Computed values

## ordered Sn0.375Ge0.625 in P-43m, substitutional C on the Sn site (C(Sn)), 8.33% C substitution
LDA results
average DOS within approximately ±0.4 eV of the Fermi level: 0.075 states/eV per atom

## La3Se4 in I-43d
r²SCAN results
cell length a: 9.105 angstrom
measured: a = 9.06 Å (diffraction)

## MnSr3N3(0001) surface in P6_3/m, 5.2 Å slab
HSE06 results
remark: doubtful: it includes the strain energy of another functional's geometry
surface energy per unit area: 0.6 J/m²

## BaGa2Te4 in Cccm
r²SCAN results
remark: doubtful
reciprocal of the direction-averaged inverse hole effective mass: 0.609 m0

## In2SrBaP2 in Imma
r²SCAN results
formation energy per atom: -0.9 eV per atom

## Ag6Pt7 in R-3m
HISS results
calculated electronic band gap: 0.0 eV

## LiFeO3 in Pnna, (100) surface, 4.8 Å film
HSE06 results
remark: not the ground state
calculated electronic band gap: 1.4 eV

## ZrMgSi2O7 in C2, neutral Si vacancy (V(Si)), 33 atoms per supercell
PBEsol+SOC results
net spin magnetization integrated over the cell: 3.999 Bohr magnetons
largest local spin magnetic moment μ_spin: 0.709 Bohr magnetons
max. abs. orbital moment on a single atom: 0.005 Bohr magnetons

## Mo6NbTaTi in Fmm2, substitutional Zr on the Nb site (Zr(Nb)), substituted fraction x = 1/4
N12 results
remark: doubtful: it includes the strain energy of another functional's geometry
substitution energy E_sub: 0.6 eV

## GaP in R-3m, neutral Ga vacancy (V(Ga)), 28 atoms per supercell
PBEsol+D3(BJ) results
calculated largest gap near E_F: 0.221 eV
calculated HOMO-LUMO gap: 0.000 eV
measured: undoped GaP (phase not stated): band gap 2.32 eV (77 K)

## RbK2IrH6 in Fm-3m
DD-RSH-CAM results
calculated largest gap near E_F: 6.457 eV
calculated HOMO-LUMO gap: 6.457 eV

## Zn2IrGe in P6_3/mmc
PBEsol results
average DOS within approximately ±0.2 eV of the Fermi level: 0.199 states/eV per atom